DFT results

Ba2TiO4 (001) surface (space group I4/mmm), 6.7 Å film; hybrid DFT (HSE06); ionization potential 4.19 eV
InAl2P3 (100) surface (space group Imm2), 4.0 Å film; HSE06@PBE; ionization potential 6.33 eV
zinc-blende ZnS (space group F-43m), (110) surface, 3.8 Å film; PBE0@PBE; ionization potential 7.31 eV [measured: ionisation energy = 7.5 eV ((110) face, photoemission)]
ordered InP0.5Sb0.5, thin film exposing the (11-20) face, about 9 Å thick ({110} on the underlying cubic axes), with Bi for the outermost Sb; hybrid DFT (HSE06); ionization potential 4.93 eV
TiO2(B), (110) surface, 3.6 Å film; DFT (PBEsol); ionization potential 7.54 eV [measured: TiO2 (P42/mnm): ionisation energy = 8.2 eV ((110) face)]
Si-XII (10-11) surface, 15.1 Å film, hydrogen-capped; DFT (LDA); ionization potential 4.25 eV
ordered In0.5Ga0.5S (space group P3m1), isolated sheet, 4 layers; DFT (LDA) (remark: doubtful); ionization potential 6.39 eV
YNbO4 (001) surface (space group P2/c), 13.1 Å film; revPBE; ionization potential 7.06 eV
beta-GaS, isolated sheet, 1 layer; DFT (LDA); ionization potential 6.30 eV [measured: GaS (P63/mmc): ionisation energy = 6.5 eV]
CrBr3, sheet; DFT (PBEsol); ionization potential 6.10 eV
1T-PtSe2 (space group P-3m1), sheet, 1 layer; DFT (LDA); ionization potential 5.89 eV
GaAlSb2 (space group R3m), (11-20) surface, 11.0 Å film; DFT (PBE); ionization potential 4.66 eV